Calculated properties

- Cu2ZrPd [P4/mmm]: DFT-PBEsol volume 15 Å³/atom
- Ba1 Mn2 Nd2 O7 [#139]: PBE+U volume 13 Å³/atom
- Ag1 Cs2 S4 Ta1 [#70]: AM05 volume 33 Å³/atom; vs measured: volume 32.40 Å³/atom (diffraction)
- Ru3 Ta1 Ti2 [#123]: DFT-PBEsol volume 15 Å³/atom
- As2 In3 Sb1 [#156]: DFT-r2SCAN volume 31 Å³/atom
- C1 Cr2 Mo4 N5 [#156], biaxial ε∥ = -1.2%, (0001) plane: DFT-PBEsol volume 9 Å³/atom
- Ge2 Sn1 [#156]: MACE-MPA-0 (machine-learned potential) volume 27 Å³/atom
- Al1 Cu1 Fe1 Zn1 [#99], P = 8 GPa: DFT-PBE volume 12 Å³/atom
- Ag2 Cu1 Sn1 [#11], biaxial ε∥ = +2%, (001) plane: PET-MAD-S 1.6 (machine-learned potential) volume 17 Å³/atom
- Cd1 S1 Se1 Zn1 [#156], biaxial ε∥ = +0.5%, (0001) plane: DFT-PBEsol volume 24 Å³/atom
- In8 S3 Se3 Te2 [#156]: PET-MAD-S 1.6+D3(BJ) (machine-learned potential) volume 29 Å³/atom
- Cl2 Cu1 F1 V1 [#12], P = 1.5 GPa: DFT-PBEsol (remark: doubtful: it relaxed to a cell whose proportions differ from the given one's by over 8%) volume 16 Å³/atom
- Sr2N [R-3m]: PBE+D3(BJ) volume 29 Å³/atom
- ordered Hg₀.₅Zn₀.₅S [#156], biaxial ε∥ = +1%, (112̄0) plane: Stillinger-Weber (force field) volume 23 Å³/atom
- Ga1 In2 N2 Sb1 [#156]: DFT-PBEsol volume 18 Å³/atom
- Co2 Cu2 N1 [#123]: DFT-PBE volume 11 Å³/atom
- ordered Si₀.₅Ge₀.₁₂₅Sn₀.₃₇₅ [#3], [010] axis strained uniaxially by +2%: DFT-r2SCAN volume 26 Å³/atom
- Au1 H1 O2 [#31]: DFT-PBE volume 13 Å³/atom
- In2Ga2As3Bi [P3m1]: vdW-DF-cx volume 29 Å³/atom
- Ba4 Bi1 Sb1 [#107], biaxial ε∥ = -1%, (001) plane: DFT-r2SCAN volume 44 Å³/atom
- ordered In₀.₂₅Ga₀.₇₅N [#31]: DFT-PBEsol volume 12 Å³/atom
- cubic perovskite BaTiO₃, biaxial ε∥ = -0.8%, (001) plane: DFT-PBEsol volume 12 Å³/atom; vs measured: unstrained BaTiO3 (Pm-3m): volume 12.86 Å³/atom (diffraction)
- Ga1 P3 Sb2 [#156]: SevenNet-l3i5 (machine-learned potential) volume 28 Å³/atom
- fcc Ir [#225]: DFT-PBE volume 14 Å³/atom; vs measured: volume 14.15 Å³/atom (diffraction)
- ordered Hf₀.₄Ti₀.₆N [#12], biaxial ε∥ = -2.4%, (001) plane: DFT-PBEsol volume 10 Å³/atom
- ordered Ta₀.₅Nb₀.₅C [#187]: revPBE volume 13 Å³/atom
- Bi1 Cu1 Se2 [#166]: PET-OMat-S (machine-learned potential) volume 23 Å³/atom
- rock-salt ScSb: revTPSS volume 25 Å³/atom; vs measured: volume 25.05 Å³/atom (diffraction)
- Mg3ZnO4 [Cmmm]: DFT-PBEsol volume 9 Å³/atom
- O3 Y2 [#160], P = 2 GPa: SevenNet-0 (machine-learned potential) volume 15 Å³/atom; vs measured: O3 Y2 (Ia-3) at ambient pressure: volume 14.90 Å³/atom (295 K, diffraction)
- Er2 Ga1 Ni4 Si3 [#99]: DFT-PBE volume 15 Å³/atom
- NaOH [Pbcm]: PBEsol+D3 volume 9 Å³/atom; vs measured: NaOH (P21/m): volume 10.98 Å³/atom (diffraction)